First-principles data

| compound | space group | case | theory | computed band gap [eV] | measured |
|---|---|---|---|---|---|
| ScSbSeTe<sub>2</sub> | - | nanosheet | optB88-vdW | 0.96 | - |
| chalcopyrite zinc germanium diarsenide | - | +1% [001] uniaxial strain | PBE+D3(BJ) | 0.20 | unstrained ZnGeAs2 (chalcopyrite, I-42d): band gap 1.16 eV |
| molybdenum(IV) telluride (MoTe<sub>2</sub>) | - | nanosheet | HSE06 hybrid DFT | 0.00 | - |
| SnHfO<sub>4</sub> | P2<sub>1</sub>/m, monoclinic | - | r²SCAN+rVV10 | 3.31 | - |
| CoCuAl2 | Cmme | +1.5% biaxial strain in the (001) plane | DFT (PBE) | 0.00 | - |
| calcium selenate (CaSeO<sub>4</sub>) | I4<sub>1</sub>/a, tetragonal | fixed CaMoO<sub>4</sub> cell | HSE06@PBE | 5.50 | - |
| tetragonal lanthanum orthoniobate | - | under biaxial strain of +1.5% in the (001) plane | DFT (PBE) | 4.11 | LaNbO4 (C2/c): optical gap 4.35 eV (from a fit that allows for excitons, at an unstated temperature, by diffuse reflectance, on a powder) |
| AgSbSe2 | P3m1 | - | WC | 0.46 | AgSbSe2 (Fm-3m): band gap 0.58 eV (298 K) |
| YGa<sub>3</sub>N<sub>4</sub> | Cm, monoclinic | - | HSE06@PBE | 2.29 | - |
| AuLi<sub>2</sub>Cl<sub>3</sub> | P-3m1, trigonal | - | HSE06 hybrid DFT | 2.92 | - |
| LiNaO | P4/nmm | -2.4% biaxial strain in the (001) plane, other dimensions held | PBE0@PBE | 6.08 | - |
| LaYN<sub>2</sub> | P4/mmm, tetragonal | - | DFT (PBE) | 0.00 | - |
| InSc<sub>4</sub>N<sub>5</sub> | C2/m, monoclinic | under biaxial strain of +2% in the (001) plane | r2SCAN meta-GGA | 1.06 | - |
| CsCl-type caesium bromide | - | - | HSE06@PBE | 5.34 | band gap 7.3 eV |
| Ga<sub>2</sub>NAs | P-4m2, tetragonal | - | DFT (PBEsol) | 0.00 | - |
| indium orthovanadate (InVO<sub>4</sub>) | Cmmm, orthorhombic | - | GW (G₀W₀@PBE) | 1.63 | - |
| Al4PAs3 | Amm2 | - | GW (G₀W₀@PBE) | 1.92 | - |
| Ba2PbSnO6 | C2/m | - | HSE06@PBE | 0.93 | - |
| NbSi<sub>2</sub>C<sub>3</sub> | I-4m2, tetragonal | - | DFT (PBEsol) | 0.00 | - |
| BiHg<sub>2</sub>Cl | R3m, rhombohedral | at 1.5 gigapascals | LAK | 0.00 | - |
| Al4TeSeS2 | P3m1 | uniaxial [1-100] strain of +1.5% | GW (G₀W₀@PBEsol) | 1.08 | - |
| GaInN<sub>2</sub> | P3m1, trigonal | - | HSE06 hybrid DFT | 1.27 | In0.5Ga0.5N (alloy, wurtzite, P63mc): band gap 1.75 eV (film, 295 K, optical absorption) |
| SbY<sub>3</sub>O<sub>6</sub> | R3, rhombohedral | - | rSCAN | 3.31 | - |
| Sn3Si | R3m | - | optB88-vdW | 0.00 | - |
| chalcopyrite zinc silicon diarsenide | I-42d, tetragonal | fixed ZnGeAs<sub>2</sub> cell | HSE06 hybrid DFT | 1.55 | unstrained ZnSiAs2 (chalcopyrite, I-42d): band gap 1.7 eV (298 K) |
| HfZrTiSiO8 | P2 | +2% biaxial strain in the (100) plane | HSE06 hybrid DFT | 4.22 | - |
| Hf<sub>3</sub>ZrO<sub>8</sub> | Cmmm, orthorhombic | - | HSE03 | 5.30 | - |
| niobium(III) nitride (NbN) | Fm-3m, cubic | fixed HfN cell | r2SCAN meta-GGA | 0.00 | unstrained NbN (Fm-3m): band gap 0 eV (a metal, no gap) |
| rhombohedral caesium lead fluoride | - | - | TPSS | 3.38 | - |
| Ga<sub>2</sub>AlN<sub>3</sub> | Cmc2<sub>1</sub>, orthorhombic | +1.2% [010] uniaxial strain | HSE06@PBE | 3.94 | Ga2AlN3 (alloy, P63mc): band gap 4.09 eV (film, photoluminescence peak) |
| AlGaO<sub>3</sub> | Cm, monoclinic | - | WC | 3.12 | AlGaO3 (alloy, R-3c): band gap 6.45 eV (film, XPS energy-loss onset) |
| Co<sub>2</sub>CaGe<sub>2</sub> | I4/mmm, tetragonal | fixed YCo<sub>2</sub>Ge<sub>2</sub> cell | DFT-LDA | 0.00 | - |